First-principles data

When Nb4NiPd3Ta4 (space group I4mm) is calculated with GGA-PBEsol, the lowest ω_opt(Γ) (< 0 if imaginary) is 56.60 1/cm. We ran WC on Ca2Ge2NiRh (space group P-4m2) and found that its density of states N(E) averaged over approximately EF ± 0.2 eV is 0.903 states/eV per atom. We ran r²SCAN on lutetium sulfide (Lu2S3) (space group R-3) and found that its lowest ω_opt(Γ) (< 0 if imaginary) is 71.58 1/cm, its mean clamped-ion dielectric constant is 5.493, its polarization-averaged long-wavelength refractive index is 2.344 and its ne − no is -0.123. When Mg5PdIn (space group P4/mmm) is calculated with GGA-PBEsol, the bulk elastic modulus is 52 GPa. We ran revPBE0 on tetragonal BaO2 (space group I4/mmm) and found that its calculated band gap is 4.67 eV. We ran rSCAN on titanium phosphide (TiP) (space group R3m) and found that its average volume per atom is 15.4 A^3/atom. When B2Fe2Ga (space group P2/m) is calculated with SevenNet-l3i5 (machine-learned potential), the maximum zone-centre vibrational frequency of the computational cell is 743.8 1/cm. We ran r²SCAN on Au4In2La5Y (space group I4mm) and found that its lowest ω_opt(Γ) (< 0 if imaginary) is 21.85 1/cm. When ZrAg3 (space group P63/mmc) is calculated with PET-MAD-S 1.6 (machine-learned potential), the lowest ω_opt(Γ) (< 0 if imaginary) is 33.25 1/cm. We ran PBEsol+D3(BJ) on AgRbS2Zn (space group C2/c) (fixed RbNaZnS2 cell) and found that its calculated smallest valence-to-conduction band gap at the same k-point is 0.903 eV. As measured, unstrained AgRbS2Zn (alloy, I4/mmm) has a band gap of 2.05 eV (UV-vis diffuse reflectance). When KNa2RbS2 (space group P4mm) is calculated with HSE06+BSE, the refractive index at λ = 589 nm from the Bethe–Salpeter equation is 2.232. When AlGaO8Sb2 (space group P2) is calculated with GGA-PBEsol, the calculated band gap is 1.77 eV. We ran HSE on CsMgSb3Zn3 (space group Pmm2) and found that its average volume per atom is 29.3 A^3/atom. We ran GGA-PBEsol on Ba2CaO5Si (space group P-42m) and found that its average volume per atom is 16.4 A^3/atom. When CuRbSe (space group I4/mmm) is calculated with DD-RSH-CAM, the calculated smallest valence-to-conduction band gap at the same k-point is 3.771 eV. When AgTe2Y (space group C2/m) is calculated with GGA-PBEsol (remark: doubtful: it relaxed to a cell whose proportions differ from the given one's by over 8%), the average volume per atom is 27.3 A^3/atom.